tetragonal intermetallic LaSc<sub>2</sub>In<sub>3</sub> (P4/mmm, no. 123) by DFT (LDA) -> electronic density of states near the Fermi level (within about 0.4 eV) 0.781 states/eV per atom
tetragonal Cd<sub>2</sub>Zn<sub>3</sub>S<sub>4</sub>Se (I-4m2, no. 119) by DFT (r2SCAN) -> enthalpy of formation -0.9 eV atom⁻¹
GeSe2 (P3121) by DFT (PBEsol) (remark: without LO-TO splitting) -> highest optical phonon frequency at Γ 277 cm^-1
trigonal tungsten hafnium vanadium oxide WHfVO<sub>6</sub> (P312, no. 149) by PET-OMat-S (machine-learned potential) (remark: not the ground state) -> V/N 12 Å3/atom
rhombohedral CaB<sub>2</sub>HfO<sub>6</sub> (R-3c, no. 167), -2.4% (0001) biaxial strain by r2SCAN+SOC -> V/N 11 Å3/atom
tetragonal Al<sub>2</sub>TeSe<sub>4</sub> (I4/m, no. 87) by DFT (r2SCAN) -> softest optical mode frequency at q = 0 (negative if unstable) 91.37 cm^-1, average lattice thermal conductivity at 300 K 4.454 W/m-K, phonon thermal conductivity perpendicular to the c-axis at 300 K 3.704 W/m-K, κ<sub>ph</sub> ∥ c at 300 K 5.954 W/m-K, orientation-averaged phonon thermal conductivity at 300 K for isotopically pure material 4.556 W/m-K
hexagonal gallium aluminum nitride GaAl<sub>2</sub>N<sub>3</sub> (P6<sub>3</sub>mc, no. 186) by hybrid DFT (HSE06) -> calculated E<sub>g</sub> 4.6 eV [expt.: GaAl2N3 (alloy, P63mc): band gap = 4.87 eV (film, optical transmittance and reflectance)]
tetragonal intermetallic AgAuSn (I4mm, no. 107) by r2SCAN+rVV10 (remark: doubtful: it includes the strain energy of another functional's geometry) -> structural energy difference relative to the F-43m form 14.39 meV/atom
monoclinic CaBi<sub>2</sub>S<sub>2</sub>O<sub>2</sub> (Cm, no. 8) by DFT (r2SCAN) -> conduction-band effective mass 0.58 m_e
hexagonal KGeSb (P6<sub>3</sub>mc, no. 186) by MACE-MPA-0 (machine-learned potential) -> incompressibility 31 GPa
hexagonal La<sub>2</sub>Cu<sub>2</sub>GeZn (P-6m2, no. 187) by DFT (PBEsol) -> electronic density of states near the Fermi level (within about 0.2 eV) 0.958 states/eV per atom, unscreened plasma energy averaged over polarisation directions 3.076 eV, ab-plane unscreened plasma frequency 3.126 eV, intraband plasma frequency ω<sub>p</sub> (E ∥ c) 2.974 eV, direction-averaged ρλ 16.00 10⁻¹⁶ Ω m², (ρλ)_ab 17.79 10⁻¹⁶ Ω m²
KSnS3 (P-1) by hybrid DFT (HSE06) -> calculated E<sub>g</sub> 2.5 eV
cubic intermetallic AuAg (Fd-3m, no. 227) by PET-OMAD-S (machine-learned potential) -> V/N 17 Å3/atom
MoGe (Pm-3m), on the lattice of MoSi by DFT (LDA) (remark: without LO-TO splitting) -> highest optical phonon frequency at Γ 240 cm^-1
rhombohedral intermetallic Ca<sub>2</sub>RuGa<sub>3</sub> (R-3m, no. 166) by DFT (PBEsol) -> mass per unit volume 5.843 g/cc, avg. NN distance r<sub>NN</sub> 2.798 Å, cell length a 5.470 Å, unit-cell parameter c 12.85 Å, ⟨d<sub>NN</sub>⟩ (Ca site, 16-fold coordination) 3.199 Å
cubic Na<sub>4</sub>BrF<sub>3</sub> (Pm-3m, no. 221) by HSE06+BSE -> ground-state direct-exciton binding energy 1.414 eV, excitation energy of the lowest-lying bright excitonic state 5.439 eV, refractive index at 589 nm including excitonic effects 1.572
dinickel orthosilicate spinel, +3% (111) biaxial strain by rigid-ion Morse (force field) (remark: without LO-TO splitting) -> highest optical phonon frequency at Γ 854 cm^-1 [expt.: unstrained Ni2SiO4 (spinel, Fd-3m): highest zone-centre phonon = 849 cm⁻¹ (Raman)]
orthorhombic CsRbNa<sub>2</sub>Ti<sub>2</sub>O<sub>6</sub> (Amm2, no. 38), [100] axis strained uniaxially by +3.6% by DFT (r2SCAN) -> distance from Cs to its farthest first-shell neighbor 3.746 Å, average Poisson strain -0.791 %
monoclinic intermetallic Mg<sub>3</sub>Pd<sub>6</sub>Ag<sub>2</sub>Au (C2/m, no. 12) by hybrid DFT (HSE06) -> electronic density of states near the Fermi level (within about 0.4 eV) 0.213 states/eV per atom
rhombohedral indium gallium nitride InGa<sub>3</sub>N<sub>4</sub> (R3m, no. 160) by GFN1-xTB (tight binding) (remark: without LO-TO splitting) -> highest optical phonon frequency at Γ 510 cm^-1
SrZrP2O8 (C2/m) by r2SCAN+D3(BJ)-ATM -> V/N 14 Å3/atom
Tl2Cu6SeS3 (Cm) by DFT (r2SCAN) -> conduction-band effective mass 0.38 m_e
monoclinic iron(II) diphosphate (C2/m, no. 12) by DFT (r2SCAN) -> V/N 11 Å3/atom [expt.: Fe2P2O7 (P21/c): volume = 11.11 Å³/atom (298 K, diffraction)]
tetragonal intermetallic Mg<sub>4</sub>ZnAl (I422, no. 97) by PET-OMAD-S (machine-learned potential) -> Voigt–Reuss–Hill shear modulus 17.78 GPa, Hill-averaged Young's modulus 47.21 GPa, C<sub>11</sub> 61.68 GPa, C<sub>12</sub> 41.76 GPa, C<sub>13</sub> 29.67 GPa, C<sub>33</sub> 85.19 GPa